* O3W (P-421m, tetragonal), N-for-O substitution (next to 1 W), 4.17% N: r²SCAN lattice parameter a 7.592 angstrom, cell parameter along the c axis 3.916 angstrom, average nearest-neighbor distance at the doped site 1.837 angstrom, relative change in volume per atom 0.609 %
* S2Se2TiZr (P-3m1, trigonal), neutral vacancy on the Zr sublattice, 24-atom cell, from the pure elements: r²SCAN+rVV10 defect formation energy 7.76 eV
* As2BaOTi2 (P4/mmm, tetragonal): PBE lattice parameter a 4.061 angstrom, cell parameter along the c axis 7.383 angstrom [measured: a = 4.046, c = 7.272 Å (powder)]
* HfSeTe (P2/m, monoclinic): PET-OMAD-S+D3(BJ) (machine-learned potential) E_f -1.06 eV atom⁻¹
* Br2ClCsPb (P4/mmm, tetragonal): PBEsol reciprocal of the direction-averaged inverse hole effective mass 0.141 m_0, G_Hill 9.23 GPa, modulus of elasticity (Hill average) 24.41 GPa, Γ-point frequency of the computational cell's topmost phonon branch 122.3 cm-1, polycrystalline Poisson's ratio ν (Hill average) 0.323, longitudinal wave speed cL in a polycrystal 2.775 km/s
* AlHSnSr(11-20) surface (P3m1, trigonal), 4.5 Å film: HSE06 calculated E_gap 0.75 eV
* α-BLiO2(010) surface, 6.6 Å film: r²SCAN γ_surf 0.70 J/m2
* Hg2SSe(11-20) surface (P3m1, trigonal), 4.3 Å film: LDA ionization energy 5.72 eV
* K2TaNbO6 (R3m), Ti substituting for Nb, 1 in 4: r²SCAN+rVV10 (remark: doubtful: it includes the strain energy of another functional's geometry) substitutional energy 1.69 eV
* delafossite CuGaO2(11-20) surface (R-3m, rhombohedral), 4.5 Å film: B3LYP+D3(BJ) EA 3.34 eV
* Br3ClF2V2, atomically thin sheet: PBE maximum spin magnetic moment on a single atom 1.573 μ_B
* β-InSe, neutral vacancy on the In sublattice, 32-atom cell, In-rich: PBE+D3 (remark: doubtful: it includes the strain energy of another functional's geometry) defect formation energy 2.53 eV